BaCdS₂ (space group Pnma)
functional: the Wannier-Mott model (on r2SCAN's masses and permittivity)
remark: by the Wannier-Mott model
lowest singlet exciton binding energy based on G0W0 quasiparticle energies: 0.102 eV

anti-Ruddlesden-Popper Sr4Sb2O (space group I4/mmm)
functional: r2SCAN+rVV10
incompressibility: 47 GPa

thortveitite-type O₇V₂Zn₂
functional: the RPA on formation and cohesion (on r2SCAN's orbitals)
ΔE_f^RPA: -2.09 eV/atom

LaO₆RuSrZn (space group P2₁)
functional: DFT-r2SCAN
heat of formation: -2.39 eV/atom

BaO₉Si₄ (space group P6̄c2)
functional: r2SCAN+rVV10
net magnetization: 0.00 μB per atom

Ta2SbO6F (space group Imma), (211) surface
functional: DFT-r2SCAN
remark: perhaps lowered by a distortion
surface energy: 0.45 J/m2

GeHfO₄ (space group I4₁/a)
functional: r2SCAN+rVV10
incompressibility: 244 GPa
measured: bulk modulus 242 GPa (high-pressure angle-dispersive powder X-ray diffraction)

bunsenite (NiO), double counting: following, bands: r2scan, kelvin: 600
functional: r2SCAN+DMFT at 600 K with no U on the anions, paramagnetic
paramagnetic DMFT band gap: 3.0 eV
largest long-lived local moment along one axis in paramagnetic DMFT: 1.83 μ_B
largest equal-time local moment along one axis in DMFT: 1.87 μ_B
measured: NiO (rocksalt (cubic), Fm-3m): band gap 4.3 eV